crystal, space group, case, experiment, theory, remark, result
AlNO4, I-4, -, -, DFT (PBEsol), -, cell volume per atom 10.9 Å3/atom
Au4NiIn2Sn, Pmm2, -, -, DFT (PBE), -, formation energy 0.01 eV atom⁻¹
monoclinic Pb4GeSn3, #3, "ε_[001] = -1%, uniaxial", -, PBEsol+SOC, -, DOS within ~0.2 eV of EF 0.142 states/eV per atom
orthorhombic TaCrCN, #25, -, -, DFT (PBE), -, formation energy -0.44 eV atom⁻¹
KYF4, R-3m, -1.2% uniaxial strain along [11-20], unstrained KYF4 (phase not stated): density = 3.6 g/cm³, DFT (PBEsol), -, c 20.81 angstrom; ρ_calc 3.621 g/cc; avg. NN distance rNN 2.281 angstrom; shortest Y–neighbor distance in the first coordination shell 2.139 angstrom; longest Y–neighbour distance in the first coordination sphere 2.347 angstrom; average transverse strain 0.376 %
monoclinic Cu2InAlO4, #10, -, -, MACE-MPA-0 (machine-learned potential), -, VRH shear modulus G 52.22 GPa; VRH-averaged elastic modulus E 139.2 GPa
orthorhombic platinum silicide, #62, biaxially strained by +2% in the (100) plane, unstrained PtSi (Pnma): volume = 14.95 Å³/atom (diffraction), PET-OMat-S (machine-learned potential), -, cell volume per atom 15.6 Å3/atom
monoclinic GaAl2BP4, #6, "under biaxial strain of +2% in the (001) plane, other dimensions fixed", -, MACE-MPA-0 (machine-learned potential), -, E_strain 9.396 meV per atom; mean in-plane stress (negative in compression) 3.949 GPa
β-quartz silica, -, biaxially strained by +0.5% in the (0001) plane, -, non-SCC DFTB (tight binding), -, E_strain 0.282 meV per atom; mean in-plane stress (negative in compression) 0.694 GPa
monoclinic SnSi2O6, #5, -, -, DFT (PBE), -, average electron effective mass 0.61 m_0
orthorhombic BaPbTi2O6, #25, -, -, DFT (PBEsol), -, formation energy -2.81 eV atom⁻¹
w-BN, P63mc, -1% biaxial strain in the (10-10) plane, -, GFN1-xTB (tight binding), -, frequency of the lowest Γ-point optical mode (negative values denote imaginary frequencies) 456.0 cm-1
rhombohedral Mg2HfGeO6, #146, -, -, vdW-DF-cx, doubtful, harmonic mean of the directional hole effective masses 1.711 m_0
orthorhombic cobalt monoboride, #62, "ε_[100] = +2%, uniaxial", -, PET-OMAD-S (machine-learned potential), -, E_strain 2.777 meV per atom; uniaxial stress (tension positive) 5.899 GPa
HfMnC, I-4m2, on the lattice of NbMnC, -, DFT (PBEsol), -, avg. NN distance rNN 2.020 angstrom; Hf-site bond length averaged over the 3 nearest neighbours 2.130 angstrom
monoclinic hafnium titanate, #11, 3 GPa, -, DFT (PBE), doubtful, average electron effective mass 2.70 m_0
HfSSe, P-3m1, P-3m1 order with 38% unlike pairs, -, HSEsol, -, calculated Eg 1.15 eV
RuCoAl2, P4/mmm, +4.5% shear strain between [110] and [001], -, MACE-MPA-0 (machine-learned potential), without LO-TO splitting, highest-frequency Γ mode without LO–TO splitting 364 cm-1
trigonal ZrSSe, #164, -, "band gap = 1.46 eV (single crystal, n-type, approximate)", HSE06@PBE, -, calculated Eg 1.28 eV
trigonal HfW2CN2, #156, 2 GPa, -, PET-MAD-S 1.6 (machine-learned potential), -, cell volume per atom 12.9 Å3/atom
GaAlSb2, Cm, -, -, HSE06 hybrid DFT, -, calculated minimum direct band gap 1.145 eV
cubic IrMnSb, #216, in the unit cell of NiMnSb, "unstrained IrMnSb (C1_b half-Heusler, F-43m): saturation moment per atom = 1.27 μB", DFT (PBE), -, total magnetic moment per atom 1.00 μ_B/atom
lacunar spinel V4AlS8, #216, shear strain of +3.38% between the [001] and [110] directions, -, DFT (PBE), -, avg. NN distance rNN 2.290 angstrom; shortest S–neighbor distance in the first coordination shell 2.263 angstrom; longest S–neighbour distance in the first coordination sphere 2.557 angstrom
monoclinic RbAu3S2, #12, -, -, MACE-MPA-0 (machine-learned potential), -, cell volume per atom 30.2 Å3/atom
trigonal CdZnSe2, #156, -, "CdZnSe2 (alloy, F-43m): band gap = 2.1 eV (experimental value quoted from Adachi's 2009 compilation)", HSE06@PBE, -, calculated Eg 1.62 eV
anatase-type tin dioxide, -, -, "SnO2 (P42/mnm): Poisson's ratio = 0.29 (298 K), transverse speed of sound = 3.81 km/s; SnO2 (rutile, P42/mnm): longitudinal speed of sound = 7.062 km/s (298 K, Hill average from single-crystal constants, ultrasonic pulse), Debye temperature = 554.8 K (298 K, from elastic constants, Hill average of measured single-crystal constants)", PW91, -, C33 163.1 GPa; C44 28.95 GPa; Hill-averaged Poisson ratio 0.354; longitudinal wave velocity of the polycrystalline aggregate 5.604 km/s; polycrystalline transverse sound velocity 2.661 km/s; Debye temperature from elastic constants 363.4 K
GaN, P63/mmc, -, "GaN (wurtzite, P63mc): hole mass = 0.8 m_e", DFT-LDA, doubtful, harmonic mean of the directional hole effective masses 1.617 m_0
tetragonal Fe6PtNi, #123, "ε_[100] = -1.5%, uniaxial", -, DFT (PBEsol), -, cell volume per atom 11.8 Å3/atom
triclinic Si3GeN4SeO, #1, biaxially strained by -1.5% in the (100) plane, -, PBE+D3(BJ), doubtful, harmonic mean of the directional hole effective masses 2.969 m_0
Pb2TiSnO6, Amm2, -, -, DFT (PBE), -, average electron effective mass 0.42 m_0
orthorhombic NbW3O8, #65, "ε_[001] = +1.5%, uniaxial", -, DFT (PBEsol), "doubtful: the cells may differ in a second way, such as a distortion that only some of them made, so their differences needn't come from the stated change", average transverse strain -0.483 %
monoclinic VCo2PdSi2, #11, in the unit cell of VCo2NiSi2, -, DFT-LDA, -, DOS within ~0.4 eV of EF 0.815 states/eV per atom